MgSeO3 [Pnma] by r²SCAN → calculated energy band gap 4.58 eV
tetragonal Pt-Ni-Cu-Al compound PtNi2CuAl4(110) surface [No. 99], 10.3-Å-thick slab by vdW-DF → calculated energy band gap 0.00 eV
Mg2ZrO4 [C2/m], (010) surface, 8.3 Å film by HISS+SOC → calculated energy band gap 4.06 eV
rhombohedral Pd-Pb compound Pd3Pb [No. 166] by PBEsol → calculated energy band gap 0.00 eV
trigonal Ba-Pd-Zn compound Ba6Pd2Zn(11-20) surface [No. 162], 11.8-Å-thick slab by r²SCAN → calculated energy band gap 0.00 eV
Nb3N [Pnma] by HISS+SOC → calculated energy band gap 0.00 eV
orthorhombic Sr3NaSb2H [No. 71] by OFR2 → calculated energy band gap 1.09 eV
tetragonal VGeSb(100) surface [No. 129], 7.2-Å-thick slab by HSEsol → calculated energy band gap 0.00 eV
Cu2HgSiS2TeSe [P1] by r²SCAN → calculated energy band gap 0.41 eV
tetragonal La-Ag-Ga-Al compound LaAgGa2Al(100) surface [No. 119], 8.5-Å-thick slab by HSE06 → calculated energy band gap 0.00 eV
monoclinic CdSr2TeO6 [No. 12] by HSE06 → calculated energy band gap 3.53 eV; vs experiment: CdSr2TeO6 (P21/c): band gap 3.8 eV (powder, diffuse reflectance)
U2N2Te [I4/mmm] by BLYP → calculated energy band gap 0.00 eV
Ba-Pd-Sn compound BaPdSn3, (100) slab, approximately 10 Å thick, with Au on the outermost Pd sites by HISS+SOC → calculated energy band gap 0.00 eV
rhombohedral zirconium niobium selenide (Zr3NbSe8) [No. 166], 2D form, 1L by LDA → calculated energy band gap 0.00 eV
trigonal calcium magnesium hafnium nitride (CaMg2Hf9N3) [No. 164] by r²SCAN → calculated energy band gap 0.00 eV
monoclinic Ag-Al compound Ag6Al [No. 12] by r²SCAN → calculated energy band gap 0.00 eV
trigonal Pd-Ni-Sn compound PdNiSn2(10-10) surface [No. 164], 13.9-Å-thick slab by HSE12s → calculated energy band gap 0.00 eV
HfPt2Si2 [I4/mmm], (100) surface, 5.9 Å film by r²SCAN → calculated energy band gap 0.00 eV
Hf-Rh-Pd-Al compound Hf3RhPd2Al3, (10-10) slab, thickness t ≈ 12 Å (ordered-cell indices), Ag substitution at the outermost Pd sites by HISS → calculated energy band gap 0.00 eV
cubic platinum gallium germanide (PtGaGe) [No. 216], (110) facet, 10.5-Å-thick slab by optB86b-vdW → calculated energy band gap 0.00 eV
perite BiPbO2Cl(110) surface, 5.1-Å-thick slab by PBEsol → calculated energy band gap 2.76 eV; vs experiment: BiPbO2Cl (Cmcm): optical gap 2.45 eV (at an unstated temperature, by diffuse reflectance, on a powder)
orthorhombic ordered Cd0.8Zn0.2S0.8Se0.2(010) surface [No. 44], 8.1-Å-thick slab by r²SCAN → calculated energy band gap 1.96 eV
Al2Ga2TeSeS2 [Cm] by r2SCAN+D3(BJ) → calculated energy band gap 1.48 eV
hexagonal Co-Cu compound Co5Cu(11-20) surface [No. 187], 6.2-Å-thick slab by PBEsol → calculated energy band gap 0.00 eV